First-principles data

CoNi$_{3}$Si$_{4}$ (Pmc2$_{1}$, no. 26), -1.5% biaxial strain in the (001) plane / r2SCAN meta-GGA / atomic volume 12 Å^3/atom
YCu$_{3}$B$_{2}$ (P6/mmm, no. 191) / DFT (PBEsol) / atomic volume 12 Å^3/atom
IrAsTe (Pca2$_{1}$, no. 29) / DFT (PBEsol) / atomic volume 20 Å^3/atom
indium (In) (Pm-3n, no. 223) / DFT (PBEsol) / atomic volume 26 Å^3/atom [observed: In (I4/mmm): volume = 26.02 Å³/atom (diffraction)]
tricalcium silicate (Ca$_{3}$SiO$_{5}$) (I4/mcm, no. 140) / SevenNet-0 (machine-learned potential) / atomic volume 13 Å^3/atom [observed: Ca3SiO5 (Cm): volume = 13.36 Å³/atom (diffraction)]
Pd$_{2}$AgCu$_{3}$ (I4/mmm, no. 139), I4/mmm order with 67% unlike pairs / EAM (force field) / atomic volume 14 Å^3/atom
Al4W2Mo3 (P-3m1) / EAM (force field) / atomic volume 16 Å^3/atom
CsScS2 (R-3m) / LAK / atomic volume 27 Å^3/atom
Sc$_{8}$ZrN$_{6}$ (R-3, no. 148), at 1.5 GPa / MACE-MPA-0 (machine-learned potential) / atomic volume 14 Å^3/atom
C$_{3}$S$_{8}$ (P-1, no. 2), at 6 GPa / r²SCAN+D3(BJ) / atomic volume 16 Å^3/atom [observed: C3S8 (P-1) at ambient pressure: volume = 20.98 Å³/atom (diffraction)]
Ba$_{2}$SrCaSe$_{3}$S (C2/m, no. 12), C2/m order with 50% unlike pairs / SevenNet-l3i5 (machine-learned potential) / atomic volume 32 Å^3/atom
PdPbI$_{6}$ (R-3m, no. 166), -0.75% biaxial strain in the (0001) plane / PET-MAD-S 1.6 (machine-learned potential) / atomic volume 40 Å^3/atom
Mg$_{5}$Y$_{3}$ (I4/mmm, no. 139) / SOGGA11 / atomic volume 28 Å^3/atom
ScAgHfS4 (Imma), -1% uniaxial strain along [010] / DFT (PBEsol) / atomic volume 21 Å^3/atom
C$_{7}$H$_{4}$Cl$_{2}$O (P2$_{1}$, no. 4), at 4 GPa / DFT-LDA / atomic volume 10 Å^3/atom [observed: C7H4Cl2O (P21) at ambient pressure: volume = 12.56 Å³/atom (120 K, diffraction)]
Rb2TiBr5 (P4/mmm) / r2SCAN meta-GGA / atomic volume 36 Å^3/atom
HfPdNiAl (F-43m) / DFT-LDA / atomic volume 15 Å^3/atom
Hf$_{4}$CB (I4$_{1}$md, no. 109) / SevenNet-0 (machine-learned potential) / atomic volume 17 Å^3/atom
CsAgC$_{2}$ (P4$_{2}$/mmc, no. 131) / PET-MAD-S 1.6 (machine-learned potential) / atomic volume 30 Å^3/atom
Ti$_{5}$Al$_{3}$C (P6$_{3}$/mcm, no. 193) / DFT (PBEsol) / atomic volume 15 Å^3/atom
germania (GeO$_{2}$) (P2$_{1}$/c, no. 14) / r2SCAN meta-GGA / atomic volume 14 Å^3/atom [observed: GeO2 (P42/mnm): volume = 9.26 Å³/atom (diffraction)]
Nb$_{4}$Mo$_{3}$Ni$_{2}$ (P-3m1, no. 164), -1.5% uniaxial strain along [1-100] / HISS / atomic volume 15 Å^3/atom
NbV$_{5}$ (Cmmm, no. 65) / MACE-MPA-0 (machine-learned potential) / atomic volume 14 Å^3/atom
Ag$_{3}$TeSe$_{4}$ (Cmmm, no. 65) / DFT (PBEsol) / atomic volume 21 Å^3/atom